Simulation summary

crystal; space group; system; method; remark; result; experiment
MgCu2GeTe4; I-42m; -; HSE06 hybrid DFT; -; theoretical minimum vertical band gap 1.011 eV; -
PNO2F6; C2/m; at 1 GPa; PBEsol+D3(BJ); -; theoretical minimum vertical band gap 3.085 eV; -
2H-WSe2; -; -; DFT-LDA; -; theoretical minimum vertical band gap 1.620 eV; smallest direct gap = 1.62 eV (spectroscopic ellipsometry)
Na2SrSnBr6; R3; -; DFT (PBEsol); -; theoretical minimum vertical band gap 3.357 eV; -
Zn2Mg2SeTe3; R3m; -1% uniaxial strain along [11-20]; HSE06 hybrid DFT; -; "theoretical minimum vertical band gap 2.377 eV; energy difference ΔE with respect to the unstrained lattice 0.507 meV/atom; uniaxial stress (+ tensile, − compressive) -0.553 GPa"; -
MgZnSn2As4; I-4; -; PBEsol+SOC; doubtful: the gap is so narrow that the bands may be crossed or inverted; theoretical minimum vertical band gap 0.042 eV; -
B4P2AsSb; R3m; at 3 GPa; HSE06 hybrid DFT; -; theoretical minimum vertical band gap 2.451 eV; -
SrAsPN4; Cc; on the lattice of CaAsPN4; r2SCAN meta-GGA; -; theoretical minimum vertical band gap 3.973 eV; -
Y2ScAlN4; Pmmm; -; HSE06 hybrid DFT; -; theoretical minimum vertical band gap 1.430 eV; -
Ca2AgO6I; R3; -; GW (G0W0@HSE06); -; theoretical minimum vertical band gap 4.105 eV; -
Li2SrCaBi2; P-3m1; -; r2SCAN meta-GGA; -; theoretical minimum vertical band gap 1.216 eV; -
CaSr3S4; P4/mmm; -; evGW0@r2SCAN; -; theoretical minimum vertical band gap 4.363 eV; -
Cs3HF2; P-3m1; -; DFT-LDA; -; theoretical minimum vertical band gap 3.159 eV; -
Au2ScF5; Immm; at 6 GPa; r2SCAN meta-GGA; -; theoretical minimum vertical band gap 0.409 eV; -
Cu2CdSnSTe3; Cm; at 0.5 GPa; HSE06 hybrid DFT; -; theoretical minimum vertical band gap 0.801 eV; -
Ga3AlP2As2; P3m1; +0.8% uniaxial strain along [1-100]; r2SCAN50; -; theoretical minimum vertical band gap 4.045 eV; -